{"formula": "CdSnHg2Se4", "sg": "Pmmm", "xc": "r2SCAN", "remark": "doubtful: the k-mesh, or the interpolation on it, may be too coarse", "density of states within about 0.2 eV of the Fermi energy [states/eV per atom]": 0.177}
{"formula": "GaPbTe", "sg": "R3̄m", "xc": "r2SCAN+rVV10", "density of states within about 0.2 eV of the Fermi energy [states/eV per atom]": 0.484}
{"formula": "φ-AgIn₂", "sg": "I4/mcm", "xc": "r2SCAN", "density of states within about 0.2 eV of the Fermi energy [states/eV per atom]": 0.402}
{"formula": "ordered Hf₀.₄Ti₀.₆N", "sg": "C2/m", "case": "+2% (001) biaxial strain", "xc": "r2SCAN", "remark": "doubtful: the average over energy may be far from the value at the Fermi level itself, and can even change the other way", "density of states within about 0.2 eV of the Fermi energy [states/eV per atom]": 0.406}
{"formula": "NbWSi4", "sg": "C2/m", "case": "-3% biaxial strain in the (001) plane", "xc": "AM05", "density of states within about 0.2 eV of the Fermi energy [states/eV per atom]": 0.268}
{"formula": "CuO2", "sg": "Cmcm", "xc": "PBE+D3(BJ)", "density of states within about 0.2 eV of the Fermi energy [states/eV per atom]": 0.774}
{"formula": "NbMoSe₃Te", "sg": "P3m1", "case": "-0.8% (0001) biaxial strain", "xc": "LDA", "density of states within about 0.2 eV of the Fermi energy [states/eV per atom]": 0.724, "strain energy Es [meV atom⁻¹]": 1.888, "avg. in-plane stress (+ = tension) [GPa]": -1.477}
{"formula": "VPtSi", "sg": "F4̄3m", "case": "lattice parameters set to VNiSi values", "xc": "r2SCAN", "density of states within about 0.2 eV of the Fermi energy [states/eV per atom]": 0.505, "average vF [10⁵ m/s]": 2.243, "spin polarisation of the electronic states near the Fermi level [%]": 97.62, "largest local magnetic moment (spin contribution) [Bohr magnetons]": 1.039}
{"formula": "alpha-Zr", "sg": "P63/mmc", "xc": "WC", "density of states within about 0.2 eV of the Fermi energy [states/eV per atom]": 1.044, "average vF [10⁵ m/s]": 3.236}
{"formula": "CoCu₃", "sg": "R3̄m", "case": "-4.5% (112̄0) biaxial strain", "xc": "WC", "density of states within about 0.2 eV of the Fermi energy [states/eV per atom]": 0.668, "average vF [10⁵ m/s]": 4.187, "spin polarisation of the electronic states near the Fermi level [%]": -53.05, "largest local magnetic moment (spin contribution) [Bohr magnetons]": 1.551}
{"formula": "WReTe₄", "sg": "P6̄m2", "case": "under 0.5 GPa", "xc": "r2SCAN+rVV10", "density of states within about 0.2 eV of the Fermi energy [states/eV per atom]": 0.301, "spin polarisation of the electronic states near the Fermi level [%]": 78.57, "largest local magnetic moment (spin contribution) [Bohr magnetons]": 1.024}
{"formula": "YAgOTe", "sg": "P3m1", "xc": "PBE", "density of states within about 0.2 eV of the Fermi energy [states/eV per atom]": 0.286, "average vF [10⁵ m/s]": 2.992}
{"formula": "HfTiNbN₃", "sg": "I4mm", "xc": "revPBE", "density of states within about 0.2 eV of the Fermi energy [states/eV per atom]": 0.367}
{"formula": "AuCu3-type ThSn₃", "xc": "r2SCAN", "remark": "doubtful", "density of states within about 0.2 eV of the Fermi energy [states/eV per atom]": 0.743, "average vF [10⁵ m/s]": 6.130}
{"formula": "TaWS₂Se₂", "sg": "P6̄m2", "case": "[112̄0] axis strained uniaxially by +1.6%", "xc": "PBEsol", "density of states within about 0.2 eV of the Fermi energy [states/eV per atom]": 0.440}
{"formula": "YRu₃SnSi", "sg": "P6̄m2", "case": "+1.2% (0001) biaxial strain", "xc": "PBE", "density of states within about 0.2 eV of the Fermi energy [states/eV per atom]": 0.955, "spin polarisation of the electronic states near the Fermi level [%]": -15.10, "largest local magnetic moment (spin contribution) [Bohr magnetons]": 0.198, "strain energy Es [meV atom⁻¹]": 3.484, "avg. in-plane stress (+ = tension) [GPa]": 2.566}
{"formula": "cubic niobium nitride", "case": "lattice parameters set to ZrN values", "xc": "vdW-DF-cx", "density of states within about 0.2 eV of the Fermi energy [states/eV per atom]": 0.584}
{"formula": "BaCrS2", "sg": "P4/nmm", "xc": "PBE", "remark": "doubtful", "density of states within about 0.2 eV of the Fermi energy [states/eV per atom]": 0.140, "spin polarisation of the electronic states near the Fermi level [%]": 61.50}
{"formula": "Ruddlesden-Popper Sr₂MoO₄", "case": "under 3 GPa", "xc": "PBEsol", "density of states within about 0.2 eV of the Fermi energy [states/eV per atom]": 0.343}
{"formula": "VAsCl", "case": "ultrathin sheet, lattice parameters set to VAsBr values", "xc": "PBEsol", "density of states within about 0.2 eV of the Fermi energy [states/eV per atom]": 1.051, "spin polarisation of the electronic states near the Fermi level [%]": 99.32, "largest local magnetic moment (spin contribution) [Bohr magnetons]": 0.969}
{"formula": "CuNi₃Al₄", "sg": "P4/mmm", "case": "lattice parameters set to PtNi₃Al₄ values", "xc": "PBEsol", "density of states within about 0.2 eV of the Fermi energy [states/eV per atom]": 0.324}
{"formula": "HfNb₃N₄", "sg": "Pmm2", "case": "-1.5% (010) biaxial strain", "xc": "PBEsol", "density of states within about 0.2 eV of the Fermi energy [states/eV per atom]": 0.360, "strain energy Es [meV atom⁻¹]": 11.04, "avg. in-plane stress (+ = tension) [GPa]": -11.09}
{"formula": "SnGe9", "sg": "R3m", "xc": "PBEsol", "remark": "doubtful: the k-mesh, or the interpolation on it, may be too coarse", "density of states within about 0.2 eV of the Fermi energy [states/eV per atom]": 0.043}
{"formula": "cubic rhenium trioxide", "case": "+1.5% (110) biaxial strain", "xc": "TPSS", "remark": "doubtful", "density of states within about 0.2 eV of the Fermi energy [states/eV per atom]": 0.232}
{"formula": "platinum (Pt)", "xc": "r2SCAN", "density of states within about 0.2 eV of the Fermi energy [states/eV per atom]": 1.774, "average vF [10⁵ m/s]": 4.187, "modulus of rigidity (Hill average) [GPa]": 52.25, "E_VRH [GPa]": 147.1, "elastic stiffness constant C11 [GPa]": 320.2, "elastic stiffness constant C12 [GPa]": 238.1, "observed": "shear modulus = 63.7 GPa (single crystal, 300 K, inelastic X-ray scattering), Young's modulus = 171 GPa (fcc, 293 K, static), C11 = 347 GPa (cubic, single crystal, 298 K), C12 = 250.7 GPa (fcc, 298 K)"}
{"formula": "ordered Zr₀.₅Ti₀.₅Si", "sg": "Pmmn", "xc": "r2SCAN+rVV10", "density of states within about 0.2 eV of the Fermi energy [states/eV per atom]": 0.385}
{"formula": "GaAlNSb", "sg": "Cm", "xc": "PBE", "density of states within about 0.2 eV of the Fermi energy [states/eV per atom]": 0.192}
{"formula": "MoGeSi", "sg": "I4mm", "xc": "r2SCAN", "density of states within about 0.2 eV of the Fermi energy [states/eV per atom]": 0.094}
{"formula": "Pb₂NbZrO₆", "sg": "P4/mmm", "xc": "PBEsol", "density of states within about 0.2 eV of the Fermi energy [states/eV per atom]": 0.357}
{"formula": "CrBr2", "sg": "P-3m1", "case": "at 3 GPa", "xc": "rVV10", "density of states within about 0.2 eV of the Fermi energy [states/eV per atom]": 1.105, "average vF [10⁵ m/s]": 1.742, "spin polarisation of the electronic states near the Fermi level [%]": 100, "largest local magnetic moment (spin contribution) [Bohr magnetons]": 3.546, "enthalpy relative to the C2/m phase [meV atom⁻¹]": 15.33}
{"formula": "Nb₃B₄", "sg": "Immm", "case": "-3% (001) biaxial strain", "xc": "WC", "density of states within about 0.2 eV of the Fermi energy [states/eV per atom]": 0.289}
{"formula": "Mn6AgZnN2", "sg": "P4/mmm", "case": "+2% uniaxial strain along [110]", "xc": "LDA", "density of states within about 0.2 eV of the Fermi energy [states/eV per atom]": 1.010, "spin polarisation of the electronic states near the Fermi level [%]": -14.89, "largest local magnetic moment (spin contribution) [Bohr magnetons]": 2.636, "strain energy Es [meV atom⁻¹]": 3.861, "uniaxial stress σ (positive in tension) [GPa]": 5.910}